DFT results

orthorhombic HfInZr6 (Amm2, No. 38) (+0.8% uniaxial strain along [001]) was studied in r2SCAN meta-GGA, where its mean atomic volume equals 22.9 Å^3/atom.

Within r2SCAN meta-GGA, cubic Mo2O7Y2 (Fd-3m, No. 227) (at 5 GPa) is found to have a mean atomic volume of 12.0 Å^3/atom. When Mo2O7Y2 (Fd-3m) at ambient pressure is measured, the volume is 12.17 Å³/atom (diffraction).

monoclinic As2B5N3 (Cm, No. 8) (+2% biaxial strain in the (001) plane) was studied in GFN1-xTB (tight binding), where its mean atomic volume equals 8.9 Å^3/atom.

Zr2Ti4GeAs2 (Amm2) (+3% biaxial strain in the (001) plane) was studied in DFT (PBEsol), where its mean atomic volume equals 17.8 Å^3/atom.

orthorhombic C4Ge2Pb3Zr3 (Pmm2, No. 25) was studied in PET-OMAD-S (machine-learned potential), where its mean atomic volume equals 20.5 Å^3/atom.

Within optPBE-vdW, trigonal GeRu2Si (P-3m1, No. 164) is found to have a mean atomic volume of 13.5 Å^3/atom.

Within HSE06 hybrid DFT, orthorhombic CoIr2Ta (Ama2, No. 40) is found to have a mean atomic volume of 13.8 Å^3/atom.

Within PET-MAD-S 1.6 (machine-learned potential), cubic K3ScF6 (Fm-3m) is found to have a mean atomic volume of 17.8 Å^3/atom.

half-Heusler CuMgSb (F-43m, No. 216) (+3% biaxial strain in the (001) plane) was studied in r2SCAN meta-GGA, where its mean atomic volume equals 20.4 Å^3/atom. Measurements on unstrained CuMgSb (F-43m) find a volume of 19.55 Å³/atom (diffraction).

Within DFT (PBEsol), Ti2Ta3Si4 (P21/c) is found to have a mean atomic volume of 15.4 Å^3/atom.

Within r2SCAN meta-GGA, orthorhombic In3SiY3 (Imm2, No. 44) is found to have a mean atomic volume of 26.0 Å^3/atom.

Within rev-vdW-DF2, rhombohedral Bi2Sr3Te6 (R-3m, No. 166) is found to have a mean atomic volume of 36.0 Å^3/atom.